DFT results

Ge7S2SeTe4 [R3m]
functional: vdW-DF-C09
remark: doubtful: the gap is so narrow that the bands may be inverted
directional harmonic mean hole mass ⟨1/mh*⟩⁻¹: 0.286 m0

K3RbCdP2 [R3m]
functional: PBEsol
directional harmonic mean hole mass ⟨1/mh*⟩⁻¹: 2.113 m0

C4H5IN2O [P-1], -3% biaxial strain in the (010) plane
functional: N12
directional harmonic mean hole mass ⟨1/mh*⟩⁻¹: 3.009 m0

ordered Ge1.5Si1.5N4 [R3]
functional: LAK
remark: doubtful
directional harmonic mean hole mass ⟨1/mh*⟩⁻¹: 1.531 m0

cubic BaTiO3 [Pm-3m], -1.6% biaxial strain in the (001) plane
functional: LDA
remark: doubtful
directional harmonic mean hole mass ⟨1/mh*⟩⁻¹: 1.124 m0

CsKNa2Zn4P4 [I4mm]
functional: WC
remark: doubtful
directional harmonic mean hole mass ⟨1/mh*⟩⁻¹: 0.482 m0

orthorhombic AgCNS, +3% biaxial strain in the (001) plane, other dimensions held
functional: PBEsol
directional harmonic mean hole mass ⟨1/mh*⟩⁻¹: 0.782 m0
elastic strain energy: 2.182 meV/atom
average in-plane normal stress (+ tensile, − compressive): 0.622 GPa

AgY3As2Te2 [P-4m2]
functional: PBEsol
remark: doubtful: it relaxed to a cell whose proportions differ from the given one's by over 8%
directional harmonic mean hole mass ⟨1/mh*⟩⁻¹: 0.622 m0

CsRb2BiO4 [I-42m]
functional: HSE06
remark: doubtful
directional harmonic mean hole mass ⟨1/mh*⟩⁻¹: 4.114 m0

C4H4N8 [P21/c], at 1.5 GPa
functional: BEEF-vdW
remark: doubtful
directional harmonic mean hole mass ⟨1/mh*⟩⁻¹: 4.051 m0

Mg2PbCl6 [P-31m], +3% biaxial strain in the (0001) plane
functional: LDA
remark: doubtful
directional harmonic mean hole mass ⟨1/mh*⟩⁻¹: 1.145 m0

GaBiSe2 [R-3m]
functional: GAM
remark: doubtful: the gap is so narrow that the bands may be inverted
directional harmonic mean hole mass ⟨1/mh*⟩⁻¹: 0.119 m0

orthorhombic YCrO3, -0.8% uniaxial strain along [100]
functional: r2SCAN+rVV10
remark: not the ground state
directional harmonic mean hole mass ⟨1/mh*⟩⁻¹: 2.588 m0
largest local magnetic moment (spin contribution): 2.821 μ_B
lab value: YCrO3 (Pnma): ordered moment = 2.45 μB (for Cr, at 12 K, by neutron diffraction, on a powder)

H3PO4 [Cm]
functional: r2SCAN+D4
remark: doubtful
directional harmonic mean hole mass ⟨1/mh*⟩⁻¹: 3.138 m0

AgGaCl4 [P-1]
functional: r2SCAN+D3(BJ)
remark: doubtful
directional harmonic mean hole mass ⟨1/mh*⟩⁻¹: 5.499 m0

Pb2SnZnTe4 [Pm]
functional: PBEsol
directional harmonic mean hole mass ⟨1/mh*⟩⁻¹: 0.313 m0
median optical transition energy: 2.585 eV

Cs4CdBi2Cl12 [R-3m]
functional: PBEsol
directional harmonic mean hole mass ⟨1/mh*⟩⁻¹: 1.183 m0

CdMnTe2 [Cm]
functional: PBEsol
directional harmonic mean hole mass ⟨1/mh*⟩⁻¹: 0.499 m0
largest local magnetic moment (spin contribution): 4.116 μ_B

Sb4SSe3Te2 [R3m]
functional: r2SCAN+D3(BJ)
directional harmonic mean hole mass ⟨1/mh*⟩⁻¹: 0.519 m0

Al4Se4BrClI2 [P1], on the lattice of Al4Te4BrClI2
functional: rev-vdW-DF2
remark: doubtful
directional harmonic mean hole mass ⟨1/mh*⟩⁻¹: 1.002 m0

CaAsS3 [R-3]
functional: r2SCAN+D3(BJ)
directional harmonic mean hole mass ⟨1/mh*⟩⁻¹: 1.700 m0

GeH3Cl [Cmc21], at 2 GPa
functional: rev-vdW-DF2
remark: doubtful
directional harmonic mean hole mass ⟨1/mh*⟩⁻¹: 1.072 m0

tetragonal AgGaS2, -1.6% biaxial strain in the (110) plane
functional: r2SCAN
directional harmonic mean hole mass ⟨1/mh*⟩⁻¹: 0.557 m0
average in-plane normal stress (+ tensile, − compressive): -1.702 GPa

NaSrHgBi [F-43m]
functional: PBEsol+D3(BJ)
remark: doubtful
directional harmonic mean hole mass ⟨1/mh*⟩⁻¹: 0.247 m0

RbMgCuTe2 [I-4m2], +1% uniaxial strain along [110]
functional: HSE06
remark: doubtful
directional harmonic mean hole mass ⟨1/mh*⟩⁻¹: 0.579 m0

KAg3CdC6N6 [P312]
functional: r2SCAN
directional harmonic mean hole mass ⟨1/mh*⟩⁻¹: 0.893 m0

Bi2SO5 [P1]
functional: vdW-DF-cx
directional harmonic mean hole mass ⟨1/mh*⟩⁻¹: 1.408 m0

CBrAs [R3m], -1.5% biaxial strain in the (0001) plane, other dimensions held
functional: TASK
directional harmonic mean hole mass ⟨1/mh*⟩⁻¹: 1.526 m0

fcc Ar [Fm-3m]
functional: vdW-DF3-opt2
remark: doubtful
directional harmonic mean hole mass ⟨1/mh*⟩⁻¹: 2.415 m0

Cs4KCuO2Te [P4/mmm]
functional: HSE06
remark: doubtful
directional harmonic mean hole mass ⟨1/mh*⟩⁻¹: 1.949 m0

Cs2SCl4Br2 [I4/mmm]
functional: r2SCAN
directional harmonic mean hole mass ⟨1/mh*⟩⁻¹: 1.992 m0
G_VRH: 7.08 GPa
Young's modulus (Voigt–Reuss–Hill average): 17.89 GPa
elastic tensor component C11: 23.88 GPa
elastic tensor component C12: 6.33 GPa

zincblende AlN
functional: MGGAC
remark: doubtful
directional harmonic mean hole mass ⟨1/mh*⟩⁻¹: 0.713 m0